Computed values

Formula & Space group & System & Functional & Remark & Result & experiment \\
\hline
magnesium silver antimonide Mg$_2$AgSb & Fm$\bar{3}$m, #225 & - & PET-MAD-S 1.6+D3(BJ) (machine-learned potential) & without LO-TO splitting & highest zone-center phonon 207 cm-1 & - \\
Ca-Ru-Zn compound Ca$_2$RuZn$_3$ & R$\bar{3}$m, #166 & - & r²SCAN & - & density 5.620 g/cm³; mean distance to the nearest neighbour 2.826 Å; lattice constant a 5.437 Å; lattice constant c 13.07 Å; mean distance from the Ru site to its 6 nearest neighbours 2.684 Å & - \\
barium strontium lutetium selenide BaSrLu$_2$Se$_6$ & Cm, #8 & - & GGA-PBEsol & - & static dielectric constant 15.2 & - \\
rhodium antimonide RhSb & P2$_1$3, #198 & - & GGA-PBEsol & - & volume 18.0 Å³/atom & RhSb (Pnma): volume 18.23 Å³/atom (diffraction) \\
Li4Cl3Br & Pm-3m & - & r2SCAN+D3(BJ) & - & static dielectric constant 14.0 & - \\
Cd2HgZnS4 & R3m & +3% uniaxial strain along [1-100] & GGA-PBEsol & - & volume 23.6 Å³/atom & - \\
magnesium copper aluminum germanide Mg$_3$CuAl$_3$Ge$_2$ & P$\bar{6}$2m, #189 & - & GGA-PBEsol & - & lowest optical phonon at the zone centre (negative if imaginary) 114.4 cm⁻¹; resistivity from phonons at 300 K (in the basal plane) 19.23 μΩ cm; resistivity from phonons at 300 K (along c) 14.67 μΩ cm; electron-phonon coupling constant λ 0.423; electrons' mean free path at 300 K 9.043 nm & - \\
yttrium scandium indium nitride YSc$_3$In$_2$N$_6$ & P2/m, #10 & - & SevenNet-0+D3(BJ) (machine-learned potential) & - & formation energy -1.34 eV/atom & - \\
Ca$_2$SnGeSe$_4$ & P2/m, #10 & - & TPSS & - & electron effective mass 0.22 m_e & - \\
Cs$_2$MoCl$_4$Br$_2$ & I4/mmm, #139 & - & PET-OMat-S (machine-learned potential) & - & formation energy -1.54 eV/atom & - \\
Mg$_2$Zn$_3$SSe$_4$ & R3m, #160 & - & PET-OMat-S (machine-learned potential) & - & formation energy -0.95 eV/atom & - \\
titanium indium boride Ti$_2$InB$_6$ & R$\bar{3}$m, #166 & - & HSE & - & density of states within about 0.2 eV of the Fermi level 0.154 states/eV per atom; shear modulus (Hill average) 180.0 GPa; Young's modulus (Hill average) 427.6 GPa; elastic constant C11 550.7 GPa; elastic constant C12 116.8 GPa; elastic constant C13 88.18 GPa & - \\
TiRh5 & Cmmm & -2% uniaxial strain along [001] & GGA-PBEsol & - & lowest optical phonon at the zone centre (negative if imaginary) 137.6 cm⁻¹ & - \\
Li2CaOTe & P4/mmm & - & GGA-PBEsol & - & lowest optical phonon at the zone centre (negative if imaginary) 92.57 cm⁻¹; mean electronic relative permittivity 5.974; long-wavelength refractive index (mean over directions) 2.444 & - \\
lutetium bismuth vanadium oxide LuBiV$_2$O$_8$ & I$\bar{4}$, #82 & - & r²SCAN & doubtful & electron effective mass 2.40 m_e & - \\
Cd3BeN2O & P4/mmm & - & MS1 & - & volume 13.3 Å³/atom & - \\